Simulation summary

Ni2Ge [P63/mmc], on the lattice of Pt2Ge
functional: DFT (PBE)
remark: doubtful: the k-mesh, or the interpolation on it, may be too coarse
electronic density of states near the Fermi level (within about 0.2 eV): 0.929 states/eV per atom

cubic Pt-Au compound Pt₃Au [Pm3̄m]
functional: DFT (PBEsol)
electronic density of states near the Fermi level (within about 0.2 eV): 1.050 states/eV per atom
average v_F: 4.035 10⁵ m/s
polycrystalline shear modulus in the Voigt-Reuss-Hill approximation: 63.84 GPa
modulus of elasticity (Hill average): 176.9 GPa
stiffness matrix element C11: 316.5 GPa
stiffness matrix element C12: 229.2 GPa

AgCd [Pm-3m]
functional: DFT (r2SCAN)
electronic density of states near the Fermi level (within about 0.2 eV): 0.237 states/eV per atom
average v_F: 15.35 10⁵ m/s

rhombohedral ZrSi₄C₃Ge₂ [R3m]
functional: rev-vdW-DF2
electronic density of states near the Fermi level (within about 0.2 eV): 0.283 states/eV per atom

B11 AgZr [P4/nmm]
functional: DFT (LDA)
electronic density of states near the Fermi level (within about 0.2 eV): 0.550 states/eV per atom
average v_F: 4.871 10⁵ m/s

α-Sn [Fd3̄m]
functional: DFT (r2SCAN)
electronic density of states near the Fermi level (within about 0.2 eV): 0.031 states/eV per atom
polycrystalline shear modulus in the Voigt-Reuss-Hill approximation: 25.20 GPa
modulus of elasticity (Hill average): 63.51 GPa
stiffness matrix element C11: 67.77 GPa
stiffness matrix element C12: 32.36 GPa
stiffness matrix element C44: 31.92 GPa
measured: C11 69 GPa (inelastic neutron scattering), C12 33 GPa (inelastic neutron scattering data), C44 36.2 GPa (semiconducting form); Sn (I41/amd): Young's modulus 50 GPa; Sn (tetragonal, I41/amd): shear modulus 18 GPa (298 K)

orthorhombic hafnium platinum silicide HfPtSi₂ [Pmn2₁], ε_biax = -3.6% in the (001) plane
functional: rev-vdW-DF2
electronic density of states near the Fermi level (within about 0.2 eV): 0.327 states/eV per atom

cubic magnesium vanadium nitride Mg₄VN₄ [P4̄3m]
functional: r2SCAN+rVV10
electronic density of states near the Fermi level (within about 0.2 eV): 0.311 states/eV per atom
electron spin polarization in an energy window around E_F: 100 %
maximum atom-resolved spin moment: 1.112 μ_B

hexagonal Pd-Cd compound PdCd [P6̄m2]
functional: DFT (PBE)
electronic density of states near the Fermi level (within about 0.2 eV): 0.410 states/eV per atom
average v_F: 7.860 10⁵ m/s
polycrystalline shear modulus in the Voigt-Reuss-Hill approximation: 29.93 GPa
modulus of elasticity (Hill average): 81.80 GPa
stiffness matrix element C11: 115.8 GPa
stiffness matrix element C12: 79.46 GPa

palladium aluminum iodide Pd₅AlI₂, two-dimensional crystal
functional: WC
electronic density of states near the Fermi level (within about 0.2 eV): 0.355 states/eV per atom

hexagonal Ni₂Sc₂N₃Cl₃ [P6̄m2]
functional: DFT (LDA)
remark: doubtful
electronic density of states near the Fermi level (within about 0.2 eV): 0.412 states/eV per atom
electron spin polarization in an energy window around E_F: 30.94 %

cubic cesium palladium copper fluoride Cs₂PdCuF₆ [Fm3̄m]
functional: DFT (PBE)
electronic density of states near the Fermi level (within about 0.2 eV): 0.408 states/eV per atom

tetragonal ruthenium iridium germanide RuIrGe [P4/nmm]
functional: DFT (PBE)
electronic density of states near the Fermi level (within about 0.2 eV): 1.392 states/eV per atom

monoclinic W-Re compound WRe₇ [P2/m], in the unit cell of WMo₇
functional: SCAN
remark: doubtful: a control may not isolate what it is meant to, or may not be quite as described
electronic density of states near the Fermi level (within about 0.2 eV): 0.862 states/eV per atom

Cu3Au-type Ir₃Zr
functional: revPBE
electronic density of states near the Fermi level (within about 0.2 eV): 0.701 states/eV per atom
average v_F: 5.028 10⁵ m/s

orthorhombic ZnNiN₂Cl₂ [Amm2]
functional: rev-vdW-DF2
electronic density of states near the Fermi level (within about 0.2 eV): 0.418 states/eV per atom

monoclinic platinum palladium ruthenium silicide Pt₂Pd₃RuSi₃ [Pm]
functional: vdW-DF
electronic density of states near the Fermi level (within about 0.2 eV): 0.401 states/eV per atom

monoclinic Ni-Ag-Sn compound Ni₃Ag₃Sn₂ [Pm]
functional: DFT (PBEsol)
electronic density of states near the Fermi level (within about 0.2 eV): 0.516 states/eV per atom

ε-Ti₂N [P4₂/mnm], ε_biax = -0.5% in the (001) plane
functional: SCAN
electronic density of states near the Fermi level (within about 0.2 eV): 0.459 states/eV per atom

cubic W-Cu compound W₂Cu [Fm3̄m]
functional: DFT (r2SCAN)
electronic density of states near the Fermi level (within about 0.2 eV): 0.775 states/eV per atom
average v_F: 4.772 10⁵ m/s

orthorhombic lead germanide PbGe₇ [Pmm2]
functional: PBE+rVV10L
electronic density of states near the Fermi level (within about 0.2 eV): 0.095 states/eV per atom

orthorhombic WMoTi₂CN [Imm2], +1.5% (001) biaxial strain, out-of-plane dimension fixed
functional: DFT (PBE)
electronic density of states near the Fermi level (within about 0.2 eV): 0.838 states/eV per atom
strain energy: 9.537 meV atom⁻¹
avg. in-plane stress (+ = tension): 8.086 GPa

cubic dysprosium aluminum nitride Dy₃AlN [Pm3̄m]
functional: DFT (PBE)
electronic density of states near the Fermi level (within about 0.2 eV): 3.522 states/eV per atom
electron spin polarization in an energy window around E_F: -86.85 %
maximum atom-resolved spin moment: 5.281 μ_B

NbMoS4 [P-6m2]
functional: DFT (LDA)
electronic density of states near the Fermi level (within about 0.2 eV): 0.432 states/eV per atom